Simulation summary

With r²SCAN, we obtain for Sc3NiGa3Ge2 [P-62m, no. 189] a volume of 17 Å³ per atom. Calculations on Ca3Fe3O8 [P2/m, no. 10] with r2SCAN+U yield a volume of 11 Å³ per atom. Calculations on Rb2Sr(SeO4)2 [R-3m, no. 166] with r²SCAN yield a volume of 16 Å³ per atom. Calculations on TlFeF6 [R-3, no. 148] with PBE0 yield a volume of 15 Å³ per atom. Calculations on aluminium sulphide [R-3c, no. 167] with r²SCAN yield a volume of 17 Å³ per atom. With r²SCAN, we obtain for Mn5RhIr2 [Cmmm, no. 65] a volume of 14 Å³ per atom. With HSE06, we obtain for lithium tungsten oxide-IV [C2/c, no. 15] a volume of 10 Å³ per atom. When Li2WO4 (C2/c) is measured, the volume is 10.36 Å³/atom (diffraction). Calculations on Mn2O3 [Pbcn] with r2SCAN+rVV10 yield a volume of 10 Å³ per atom. In experiments on Mn2O3 (Ia-3), the volume is 10.43 Å³/atom (diffraction).